Computed values

Within MACE-MPA-0 (machine-learned potential), Mo$_{2}$Ta$_{3}$Nb$_{4}$ in P$\bar{3}$m1, trigonal is found to have a cell volume per atom of 17.6 Å³ per atom.
AlGaO$_{3}$ in P2/m, monoclinic was studied in r2SCAN, where its cell volume per atom equals 14.0 Å³ per atom.
W3SSe5 in Cm was studied in GFN1-xTB (tight binding) (remark: doubtful: it relaxed to a cell whose proportions differ from the given one's by over 8%), where its cell volume per atom equals 18.1 Å³ per atom.
Within r2SCAN, ZrSnS2Se2 in Cm (+1.5% biaxial strain in the (010) plane) is found to have a cell volume per atom of 26.2 Å³ per atom.
C$_{6}$H$_{12}$CuN$_{2}$O$_{8}$ in P$\bar{1}$, triclinic was studied in HSE06+D3(BJ), where its cell volume per atom equals 9.1 Å³ per atom. In the lab, C6H12CuN2O8 (P-1) shows a volume of 9.14 Å³/atom (100 K, diffraction).
antimony telluride in R$\bar{3}$c, rhombohedral (-1% uniaxial strain parallel to [1$\bar{1}$00]) was studied in PBEsol, where its cell volume per atom equals 35.0 Å³ per atom. Experiment gives unstrained Sb2Te3 (R-3m) a volume of 31.24 Å³/atom (diffraction).
Within PBEsol, In$_{2}$RbCsBr$_{4}$ in P1, triclinic is found to have a cell volume per atom of 39.0 Å³ per atom.
Li$_{8}$Se$_{3}$SO$_{16}$ in P2, monoclinic was studied in LDA, where its cell volume per atom equals 11.1 Å³ per atom.
rhombohedral In$_2$GaAlP$_4$ in R3m (+1.6% biaxial strain in the (0001) plane) was studied in r2SCAN, where its cell volume per atom equals 23.5 Å³ per atom.
GeSn$_{8}$C in R3m, rhombohedral (at 0.5 GPa) was studied in PET-OMat-S (machine-learned potential), where its cell volume per atom equals 30.9 Å³ per atom.
LaZnAl2Si in I4mm was studied in vdW-DF-C09, where its cell volume per atom equals 19.2 Å³ per atom.
Within SevenNet-0 (machine-learned potential), RuIrO4 in Pmn21 (+1.2% biaxial strain in the (001) plane) is found to have a cell volume per atom of 10.9 Å³ per atom.